Calculated properties

compound  symmetry  case  measured  theory  result
intermetallic Y₂ZnIn  -  film with its surfaces parallel to the (110) planes, thickness: approx. 8 Å  -  DFT-PBEsol  vacuum work function 3.74 eV
magnesium hafnium titanium nitride (Mg₃HfTi₂N₆)  No. 12  (010) facet, 13.8 Å thick  -  DFT (LDA)  calculated minimum direct energy gap 0.639 eV
zinc indium sulfide (Zn₂In₂S₅)  No. 160  -  volume 22.00 Å³/atom (diffraction)  PET-OMAD-S+D3(BJ) (machine-learned potential)  atomic volume 20.9 Å³/atom
Ge₃C₄  No. 8  Ga incorporated on the Ge sublattice (site 4 of 6), 1 of 18 replaced  -  DFT-PBEsol  DOS near E_F (about ±0.4 eV) 0.184 states/eV per atom
AsS (arsenic monosulfide)  No. 12  Sb incorporated on the S sublattice, 1 of 24 replaced  -  rVV10  energy of substitution 0.66 eV
GaB₂P₃  No. 156  neutral P vacancy defect (site 6 of 6), 48-atom host supercell  -  DFT-PBEsol  DOS near E_F (about ±0.4 eV) 0.122 states/eV per atom
intermetallic TiNbAl₆  No. 12  -  -  PET-OMat-S (machine-learned potential)  Hill-averaged shear modulus G_H 85.60 GPa; E_VRH 205.6 GPa; Poisson's ratio from the Hill-averaged bulk and shear moduli 0.201; longitudinal sound velocity v_l (polycrystalline) 7.621 km s⁻¹; transverse acoustic velocity v_T in polycrystalline form 4.661 km s⁻¹; elastic Debye temperature θ_D 608.8 K
beta-SrCN2  R-3m  (10-10) surface, 6.8 Å film  -  TASK  E_vac − E_VBM 5.04 eV
CaLa2Pt2  P4/mbm  neutral Pt interstitial, 30-atom cell  -  DFT-HSE06  DOS near E_F (about ±0.4 eV) 0.603 states/eV per atom
intermetallic RuPt (110) surface  No. 123  11.4 Å thick  -  DFT-r2SCAN  vacuum work function 5.31 eV
Al₂Ga₄N₃AsP₂  No. 146  -  -  DFT-r2SCAN  DOS near E_F (about ±0.4 eV) 0.066 states/eV per atom; mixing enthalpy with respect to R3 Ga₄Al₂N₃P₃ and R3 Ga₄Al₂N₃As₃ 2.197 meV atom⁻¹
scandium zinc aluminum germanide (Sc₃ZnAl₃Ge₂)  No. 189  (101̄0) facet, 17.6 Å thick  -  DFT-r2SCAN  surface energy σ 1.22 J m-2